Crystal & Space group & System & Method & Theoretical E$_{gap}$ [eV] & experiment \\
\hline
Pt$_{2}$Hf$_{2}$Se$_{7}$Te & P3m1, trigonal & - & HSE & 0.34 & - \\
MgZrNi2 & Fm-3m & +2.25% shear strain between [001] and [110] & EV93 & 0.00 & - \\
Ca$_{2}$BaNa$_{3}$P$_{2}$Sb & Amm2, orthorhombic & - & AM05 & 0.80 & - \\
ZnTe & I4/m, tetragonal & - & vdW-DF3-opt2 & 1.03 & ZnTe (cubic, F-43m): band gap 2.26 eV (300 K) \\
chalcostibite CuSbS$_{2}$ & - & - & GLLB-SC & 2.01 & band gap 1.5 eV (approximate) \\
InScN$_{2}$ & R$\bar{3}$m, rhombohedral & - & DD-r2SCANH & 2.14 & - \\
ZnCdMgTe$_{3}$ & P2, monoclinic & - & GGA-PBEsol & 0.67 & - \\
stannite-type ZnCu$_{2}$GeSe$_{4}$ & - & uniaxial strain ε = -2.4% along [100] & vdW-DF3-opt1 & 0.00 & unstrained ZnCu2GeSe4 (tetragonal): band gap 1.63 eV \\
SnCd$_{4}$Sb & P4/mmm, tetragonal & - & DFT-LDA & 0.00 & - \\
Y2Pd2Ge & Immm & - & DFT-LDA & 0.00 & - \\
Ga$_{4}$HgP$_{4}$Se & R3m, rhombohedral & ε$_{biax}$ = +0.75% in the (0001) plane & optB86b-vdW & 0.65 & - \\
Cu$_{2}$NaRbSe$_{2}$ & P$\bar{3}$m1, trigonal & - & HSE & 1.24 & - \\
Al$_{2}$AgNaS$_{4}$ & I$\bar{4}$, tetragonal & +2% equibiaxial strain in (001), other strain components zero & r2SCAN+D3(BJ) & 2.81 & - \\
SnPbGe2Si2 & P-1 & - & DFT-LDA & 0.00 & - \\
Al$_{2}$In$_{5}$As$_{5}$P$_{2}$ & R3m, rhombohedral & - & r²SCAN & 0.76 & - \\
In2SbGaAlAs5 & Cm & +4.5% uniaxial strain along [001], other dimensions held & B1WC & 0.75 & - \\
zinc-blende BeSe & F-43m & +3.38% shear strain between [001] and [110] & HSE & 3.38 & unstrained BeSe (F-43m): band gap 4.2 eV \\
Zn$_{3}$InAu$_{2}$ & P$\bar{4}$m2, tetragonal & - & HSE & 0.00 & - \\
InAl$_{3}$Zn$_{2}$O$_{8}$ & R$\bar{3}$m, rhombohedral & - & sX-LDA & 4.44 & - \\
BaRbAs & F$\bar{4}$3m, cubic & - & SCAN0 & 2.13 & - \\
palmierite-type V$_{2}$Ba$_{3}$O$_{8}$ & - & pressurized to 8 GPa & B1WC & 5.37 & V2Ba3O8 (R-3m) at ambient pressure: optical gap 3.57 eV (powder, diffuse reflectance edge) \\
HgNa$_{2}$SiS$_{3}$Se & Cm, monoclinic & - & GW (G0W0@PBE) & 2.17 & - \\
Sn$_{4}$CuPd$_{2}$ & R$\bar{3}$m, rhombohedral & +1.6% equibiaxial strain in (10$\bar{1}$0), other strain components zero & GGA-PBEsol & 0.00 & - \\
SnBe$_{2}$SiAs$_{4}$ & I$\bar{4}$, tetragonal & - & evGW0@r2SCAN & 1.39 & - \\
Hg₅SSeTe₃ & R3m & uniaxially strained by -1% along [0001] & r2SCAN+SOC & 0.00 & - \\
BaBi2S2O4 & C2 & - & evGW@r2SCAN & 2.59 & - \\
Sn$_{2}$CuAuPd & P3m1, trigonal & - & HSE & 0.00 & - \\
Sn$_{2}$ReHfS$_{8}$ & C2/m, monoclinic & - & HSE & 0.00 & - \\
GaAlZn$_{4}$Y$_{6}$ & C2/m, monoclinic & - & HSE & 0.00 & - \\
SiGe4C & P3m1 & at 3 GPa & GGA-PBEsol & 0.00 & - \\
ZnTa$_{4}$C$_{2}$P & P$\bar{6}$m2, hexagonal & - & GGA-PBEsol & 0.00 & - \\
fergusonite TaYO$_{4}$ & C2/c, monoclinic & - & HSE & 5.74 & band gap 5.0 eV (transmittance) \\